First-principles data

| formula | symmetry | case | theory | ΔE$_{f}$ [eV atom⁻¹] | measured |
|---|---|---|---|---|---|
| zinc-blende AlP | F-43m | - | r2SCAN+rVV10 | -0.73 | formation enthalpy = -39.8 kcal/mol (298 K) |
| In2Se3 | R3m | - | r2SCAN+rVV10 | -0.68 | formation enthalpy = -275.8 kJ/mol (recommended value from an assessment of experiments) |
| NbSb$_{3}$O$_{8}$ | Pc, #7 | - | r2SCAN meta-GGA | -1.90 | - |
| K$_{6}$MnSe$_{4}$ | P6$_{3}$mc, #186 | - | r2SCAN+rVV10 | -1.31 | - |
| Ta$_{3}$Co$_{2}$Ir$_{9}$Cd$_{4}$ | Cmmm, #65 | - | r2SCAN meta-GGA | -0.37 | - |
| Y$_{2}$Co$_{2}$O$_{7}$ | Fd$\bar{3}$m, #227 | - | r2SCAN+U | -2.31 | - |
| LiAsO3 | R3c | - | HSE06 hybrid DFT | -1.46 | - |
| In$_{9}$Se$_{8}$ | P$\bar{6}$m2, #187 | - | r2SCAN+rVV10 | -0.53 | - |
| LaZn$_{3}$AlTi$_{3}$O$_{12}$ | R$\bar{3}$, #148 | - | r2SCAN meta-GGA | -2.62 | - |
| Bi$_{7}$Te$_{5}$ | P$\bar{3}$m1, #164 | - | r2SCAN+D4 | -0.16 | - |
| eta-Ti$_{3}$N$_{2}$ | - | - | r2SCAN meta-GGA | -1.67 | - |
| Th$_{2}$RhCu$_{2}$ | Cmcm, #63 | - | DFT (PBEsol) | -0.43 | - |
| LiMg9Zr10N20 | I-4 | - | r2SCAN meta-GGA | -1.56 | - |
| RbZnH$_{2}$ | P4/mbm, #127 | - | r2SCAN+rVV10 | -0.08 | - |
| nickel monoaluminide (NiAl) | P2$_{1}$3, #198 | no spin | r2SCAN meta-GGA | -0.64 | NiAl (Pm-3m): formation enthalpy = -118 kJ/mol |
| NbRh$_{4}$Sb | I4/mmm, #139 | - | r2SCAN meta-GGA | -0.47 | - |
| Ge$_{11}$Ir$_{5}$O$_{32}$ | Pmm2, #25 | - | r2SCAN meta-GGA | -1.50 | - |
| dibismuth tetroxide (BiO$_{2}$) | C2/c, #15 | - | r2SCAN meta-GGA | -1.10 | - |
| CoRuAs$_{2}$ | Pmn2$_{1}$, #31 | - | r2SCAN meta-GGA | -0.25 | - |
| NbMo$_{2}$O$_{8}$F | Cc, #9 | - | HSE06+D3 | -2.12 | - |
| ThCuGeN | P4/nmm, #129 | - | r2SCAN meta-GGA | -1.00 | - |
| Ti$_{2}$Ru$_{2}$PtTe | I$\bar{4}$m2, #119 | - | r2SCAN meta-GGA | -0.62 | - |
| HfRe | Pm$\bar{3}$m, #221 | - | r2SCAN meta-GGA | -0.34 | - |
| Ba$_{18}$NiHf$_{8}$O$_{36}$ | I4/mmm, #139 | - | r2SCAN+U | -3.34 | - |
| Tl3ScIn2Se6 | P-3m1 | - | r2SCAN+rVV10 | -0.92 | - |
| TiSnO$_{4}$ | Cmmm, #65 | - | r2SCAN meta-GGA | -2.57 | - |
| Cu$_{3}$HfTa$_{3}$O$_{11}$ | C2/c, #15 | - | r2SCAN+U | -2.63 | - |
| indium monophosphide (InP) | Pnnm, #58 | - | r2SCAN+rVV10 | -0.27 | InP (F-43m): formation enthalpy = -22.3 kcal/mol (298 K) |
| MgIr$_{2}$P$_{2}$ | I4/mmm, #139 | - | r2SCAN meta-GGA | -0.51 | - |
| Zr$_{4}$N$_{3}$ | C2/m, #12 | - | r2SCAN meta-GGA | -1.71 | - |
| Cs$_{2}$AuH$_{2}$ | P4/mnc, #128 | - | r2SCAN+rVV10 | -0.26 | - |
| arsenious oxide (As$_{2}$O$_{3}$) | Pccn, #56 | - | r2SCAN+rVV10 | -1.24 | As2O3 (phase not stated): formation enthalpy = -157 kcal/mol (298 K) |